DFT results

[SCAN] WCr2 (space group Fd-3m, No. 227): near-Fermi-level density of states (DOS, window half-width ≈ 0.4 eV) = 1.185 states/eV per atom
[HISS] CsNiS2 (space group R-3m, No. 166): near-Fermi-level density of states (DOS, window half-width ≈ 0.4 eV) = 0.329 states/eV per atom, spin polarization near EF = 98.11 %, maximum local spin moment = 1.418 μB
[hybrid DFT (HSE06)] B2 MgLi (space group Pm-3m, No. 221): near-Fermi-level density of states (DOS, window half-width ≈ 0.4 eV) = 0.355 states/eV per atom
[OFR2] Hf2Zr4Pt3Rh3 (space group Pmmm, No. 47), 1 + 1 superlattice: near-Fermi-level density of states (DOS, window half-width ≈ 0.4 eV) = 0.515 states/eV per atom
[DFT (r2SCAN)] CrCoCuIn (space group P4/nmm, No. 129), 1 + 1 superlattice (remark: doubtful: it relaxed to a cell whose proportions differ from the given one's by over 8%): near-Fermi-level density of states (DOS, window half-width ≈ 0.4 eV) = 0.614 states/eV per atom, spin polarization near EF = 38.07 %, maximum local spin moment = 2.967 μB
[DFT (PBEsol)] TaTi (space group P-6m2, No. 187), 3 + 3 superlattice: near-Fermi-level density of states (DOS, window half-width ≈ 0.4 eV) = 1.367 states/eV per atom
[DFT (r2SCAN)] YNiPtB2C (space group Cmme, No. 67), 1 + 1 superlattice: near-Fermi-level density of states (DOS, window half-width ≈ 0.4 eV) = 0.358 states/eV per atom
[DFT (r2SCAN)] ScTlCu2O4 (space group P-3m1, No. 164), 1 + 1 superlattice: near-Fermi-level density of states (DOS, window half-width ≈ 0.4 eV) = 0.380 states/eV per atom
[LAK] Sr2Mg4CuAu (space group Amm2, No. 38), 1 + 1 superlattice: near-Fermi-level density of states (DOS, window half-width ≈ 0.4 eV) = 0.496 states/eV per atom
[DFT (r2SCAN)] AgCu2I2Br2 (space group P-42m, No. 111), 2 + 2 superlattice: near-Fermi-level density of states (DOS, window half-width ≈ 0.4 eV) = 0.842 states/eV per atom
[SCAN] LaPdGa2Ge (space group Imm2, No. 44): near-Fermi-level density of states (DOS, window half-width ≈ 0.4 eV) = 0.257 states/eV per atom
[BEEF-vdW] ZrHfCrSe (space group Amm2, No. 38), 1 + 1 superlattice: near-Fermi-level density of states (DOS, window half-width ≈ 0.4 eV) = 0.733 states/eV per atom
[DFT (r2SCAN)] CsKAgF5 (space group Pmmm, No. 47), 3 + 3 superlattice: near-Fermi-level density of states (DOS, window half-width ≈ 0.4 eV) = 0.443 states/eV per atom
[TM] BaSrAu3Al4As (space group P-4m2), 2 + 2 superlattice: near-Fermi-level density of states (DOS, window half-width ≈ 0.4 eV) = 0.482 states/eV per atom
[SOGGA] rock-salt indium arsenide (space group Fm-3m, No. 225): near-Fermi-level density of states (DOS, window half-width ≈ 0.4 eV) = 0.510 states/eV per atom, Voigt–Reuss–Hill shear modulus = 28.94 GPa, Young's modulus (Voigt–Reuss–Hill average) = 77.08 GPa, second-order elastic constant C11 = 162.5 GPa, second-order elastic constant C12 = 33.23 GPa, second-order elastic constant C44 = 15.75 GPa [measured: InAs (F-43m): shear modulus 29.5 GPa (isotropic average of measured elastic constants), Young's modulus 74 GPa]
[DFT (PBEsol)] BaNi2Ga (space group R-3m, No. 166): near-Fermi-level density of states (DOS, window half-width ≈ 0.4 eV) = 0.679 states/eV per atom